Simulation summary

In experiments on PtSi (Pnma), the volume is 14.79 Å³/atom (diffraction). orthorhombic PtSi (Pnma) was studied in MACE-MPA-0 (a learned potential that was trained on PBE), at its own relaxed structure and not DFT's, where its average volume per atom equals 15.2 Å³ per atom.